AlCu intermetallic (P-1), -1% uniaxial strain along [001] | r2SCAN | average volume per atom: 14 Å3/atom [observed: unstrained AlCu (C2/m): volume 14.03 Å³/atom (diffraction)]
ordered Hf0.25Ti0.75O2 (P2) | PBEsol | average volume per atom: 11 Å3/atom
Ge5Si (P3m1) | MACE-MPA-0 (machine-learned potential) | average volume per atom: 23 Å3/atom
1T'-tantalum(IV) telluride (C2/m), -1.5% biaxial strain in the (001) plane | r2SCAN+D3(BJ) | average volume per atom: 26 Å3/atom [observed: unstrained TaTe2 (C2/m): volume 26.32 Å³/atom (diffraction)]
ordered InP0.5As0.5 (P-4m2), +0.5% biaxial strain in the (001) plane | PBE+D3(BJ) | average volume per atom: 27 Å3/atom
antiperovskite PbCa3O | r2SCAN | average volume per atom: 23 Å3/atom [observed: volume 22.77 Å³/atom (diffraction)]
indium gallium thallium antimonide (In2Ga3TlSb6) (Pmm2) | PBE | average volume per atom: 34 Å3/atom
RhPtPb4 intermetallic (Cmme) | PBE | average volume per atom: 24 Å3/atom
Ge2N2O (Cmc2_1) | PBE | average volume per atom: 14 Å3/atom [observed: volume 13.68 Å³/atom (diffraction)]
Y3Au4 intermetallic (R-3) | PET-OMat-S (machine-learned potential) | average volume per atom: 23 Å3/atom
Cu (Fm-3m), at 5 GPa | MEAM (force field) | average volume per atom: 11 Å3/atom [observed: Cu (Fm-3m) at ambient pressure: volume 11.50 Å³/atom (diffraction)]
rock-salt ScN (Fm-3m) | LDA | average volume per atom: 11 Å3/atom [observed: volume 10.94 Å³/atom (diffraction)]
BeBrCl (Ima2), +1% uniaxial strain along [001] | PET-OMat-S+D3(BJ) (machine-learned potential) | average volume per atom: 24 Å3/atom
Fe4PtNi5 intermetallic (P2/m) | PBEsol | average volume per atom: 11 Å3/atom
LiSn2As2 (R-3m) | r2SCAN | average volume per atom: 24 Å3/atom
ScGe2SbTe5 (P3m1) | rev-vdW-DF2 | average volume per atom: 29 Å3/atom
rubidium potassium cobalt oxide (Rb5KCo2O5) (Cm) | PBE+U | average volume per atom: 23 Å3/atom
Ti5Al2C3 (R-3m) | CHGNet 0.3.0 (machine-learned potential) | average volume per atom: 13 Å3/atom
ruthenium cobalt nickel silicide (RuCoNiSi6) (P3m1) | PBE | average volume per atom: 14 Å3/atom
CuAl4 intermetallic (I4/mmm) | PBE | average volume per atom: 15 Å3/atom
PdS2 (palladium disulfide) (Pbca), -2.4% biaxial strain in the (001) plane | PBE+D3(BJ) | average volume per atom: 18 Å3/atom [observed: unstrained PdS2 (Pbca): volume 18.99 Å³/atom (diffraction)]
strontium aluminum zirconium oxide (SrAl2ZrO6) (P4/mmm), at 8 GPa | r2SCAN | average volume per atom: 10 Å3/atom
wurtzite cadmium(II) sulfide, +2.4% uniaxial strain along [0001] | PBE+D3 | average volume per atom: 25 Å3/atom [observed: unstrained CdS (P63mc): volume 25.12 Å³/atom (diffraction)]
Ga2NP (P3m1) | LDA | average volume per atom: 15 Å3/atom
MnP-type NiSi (Pnma) | LDA | average volume per atom: 12 Å3/atom [observed: volume 12.10 Å³/atom (diffraction)]
tantalum niobium oxide (TaNbO5) (Pm) | PBE | average volume per atom: 14 Å3/atom
SiZrCN (P4/mmm) | AM05 | average volume per atom: 11 Å3/atom
ordered Zr0.5Ti0.5Nb2N3 (C2), at 3 GPa | PBEsol | average volume per atom: 10 Å3/atom
calcium aluminum hafnium oxide (CaAl2HfO6) (P4/mmm) | MACE-MPA-0 (machine-learned potential) | average volume per atom: 10 Å3/atom
zirconium nickel silicide (ZrNiSi4) (R-3m) | PBEsol | average volume per atom: 15 Å3/atom
LiMnNbO4 (P4322) | PBE+U | average volume per atom: 12 Å3/atom
ordered Hg0.5Zn0.5S0.5Se0.5 (P3m1) | Stillinger-Weber (force field) | average volume per atom: 24 Å3/atom